{"formula": "Hf2Ge", "sg": "I4/mcm", "case": "+1.5% uniaxial strain along [110]", "lab value": "unstrained Hf2Ge (I4/mcm): a = 6.595 Å (polycrystal, powder X-ray diffraction)", "xc": "r²SCAN", "lattice constant a [Å]": 6.633, "c lattice constant [Å]": 5.277, "ρ [g/cc]": 12.29, "mean NN distance [Å]": 2.769, "d_min(Ge–first shell) [Å]": 2.639, "largest Ge–ligand distance in the first coordination shell [Å]": 2.846}
{"formula": "Ti2GeN", "sg": "R-3m", "xc": "PET-MAD-S 1.6 (machine-learned potential)", "enthalpy of formation [eV per atom]": -1.29}
{"formula": "Na3NbSe2Te2", "sg": "Fmm2", "xc": "TM", "calculated minimum vertical band gap [eV]": 0.919}
{"formula": "Fe3Ni", "sg": "Cmmm", "xc": "r²SCAN", "enthalpy of formation [eV per atom]": -0.03}
{"formula": "Mn3AuN", "sg": "P-4m2", "case": "-3% biaxial strain in the (110) plane", "xc": "r²SCAN", "out-of-plane strain ε⊥ for the (110) orientation [%]": 2.583}
{"formula": "W2TiS5Te", "sg": "Cm", "xc": "HLE17", "hole effective mass (harmonic mean over directions) [m_e]": 2.137}
{"formula": "Rb4IrO4", "sg": "C2/m", "xc": "TPSS", "maximum atom-resolved spin moment [μ_B]": 0.487}
{"formula": "Al3NiPt", "sg": "P3m1", "xc": "r²SCAN", "volume [A^3/atom]": 14.8}
{"formula": "W2Ti", "sg": "Cmcm", "case": "on the lattice of W2Mo", "xc": "HSE", "D(E) averaged from about 0.2 eV below to about 0.2 eV above EF [states/eV per atom]": 0.701}
{"formula": "Ti3NbSi2", "sg": "Cmmm", "xc": "PET-OMat-S (machine-learned potential)", "enthalpy of formation [eV per atom]": -0.67}
{"formula": "PtNi3Ge2", "sg": "P4mm", "xc": "mBEEF", "reflectance R at λ = 589 nm [%]": 52.76, "n(589 nm)": 3.172, "Im(ñ) at 589 nm": 3.074, "n(193 nm)": 1.644, "Im(ñ) at 193 nm": 2.027}
{"formula": "Ba4AgAuO6", "sg": "Cmcm", "case": "at 20 GPa", "xc": "r²SCAN", "volume [A^3/atom]": 15.3}
{"formula": "DyRu2Si2", "sg": "I4/mmm", "xc": "MS-PBEl", "magnetic moment per atom [μB per atom]": 0.96}
{"formula": "Zr2PtNiSi4", "sg": "Pm", "case": "+3% biaxial strain in the (100) plane, other dimensions held", "xc": "PET-OMat-S (machine-learned potential)", "elastic strain energy [meV atom⁻¹]": 24.43, "average in-plane stress (tensile positive) [GPa]": 7.527}
{"formula": "Co7Ag", "sg": "Fmm2", "xc": "PBEsol+DMFT", "maximum dynamically screened moment of a d shell in the paramagnetic state [μ_B]": 0.928, "instantaneous d-shell moment (maximum over sites) [μ_B]": 1.647, "quasiparticle mass enhancement 1/Z": 2.470}
{"formula": "Sc3GaAl2N6", "sg": "Cm", "xc": "GGA-PBEsol", "CBM effective mass [m_e]": 0.73}
{"formula": "CsCaP", "sg": "P4/nmm", "xc": "GGA-PBEsol", "CBM effective mass [m_e]": 0.52}
{"formula": "Fe11Si", "sg": "Cmmm", "xc": "GGA-PBEsol", "enthalpy of formation [eV per atom]": -0.12}
{"formula": "Sr2ZrSnO6", "sg": "Pmm2", "xc": "r²SCAN", "remark": "doubtful", "enthalpy of formation [eV per atom]": -3.06}
{"formula": "Ba2ZnAsBi", "sg": "Cmc2_1", "xc": "MACE-MPA-0 (machine-learned potential)", "remark": "without LO-TO splitting", "ω_max(Γ) [1/cm]": 165}
{"formula": "CBr4", "sg": "Cmc2_1", "xc": "HSE06+D3", "CBM effective mass [m_e]": 2.60}
{"formula": "Sb2Ga2P3As", "sg": "P3m1", "xc": "PET-OMAD-S (machine-learned potential)", "remark": "without LO-TO splitting", "ω_max(Γ) [1/cm]": 375}
{"formula": "Mg2SiO4", "sg": "P-3m1", "lab value": "Mg2SiO4 (forsterite, Pnma): band gap 8.8 eV", "xc": "HSE", "calculated Eg [eV]": 6.67}
{"formula": "Ba2SOCl2", "sg": "C2", "xc": "rev-vdW-DF2", "remark": "doubtful", "hole effective mass (harmonic mean over directions) [m_e]": 2.652}
{"formula": "HfV3Cd2C2", "sg": "P3m1", "xc": "r²SCAN", "ρ [g/cc]": 8.410, "mean NN distance [Å]": 2.287, "lattice constant a [Å]": 3.072, "c lattice constant [Å]": 14.01, "mean Cd-site bond distance (CN = 12) [Å]": 3.040}
{"formula": "Na2MnI6", "sg": "Fm-3m", "xc": "GGA-PBEsol", "D(E) averaged from about 0.2 eV below to about 0.2 eV above EF [states/eV per atom]": 0.307, "electron spin polarization in an energy window around EF [%]": 19.22, "maximum atom-resolved spin moment [μ_B]": 3.255}
{"formula": "BiTe", "sg": "P63/mmc", "xc": "WC", "remark": "doubtful: it includes the strain energy of another functional's geometry", "relative energy (rocksalt phase = 0) [meV atom⁻¹]": 219.3}
{"formula": "Ni2Ag2In5Bi", "sg": "P3m1", "xc": "PET-OMat-S (machine-learned potential)", "volume [A^3/atom]": 21.8}
{"formula": "MgLa2FeO6", "sg": "C2/m", "xc": "GGA-PBEsol", "D(E) averaged from about 0.2 eV below to about 0.2 eV above EF [states/eV per atom]": 0.535, "electron spin polarization in an energy window around EF [%]": -100, "maximum atom-resolved spin moment [μ_B]": 1.665}
{"formula": "BaAuSn", "sg": "P-6m2", "xc": "GGA-PBEsol", "remark": "without LO-TO splitting", "ω_max(Γ) [1/cm]": 135}
{"formula": "In3Se", "sg": "I4/mmm", "xc": "HSE", "volume [A^3/atom]": 26.7}
{"formula": "MgCd4SeTe4", "sg": "R3m", "xc": "PET-OMat-S+D3(BJ) (machine-learned potential)", "volume [A^3/atom]": 33.1}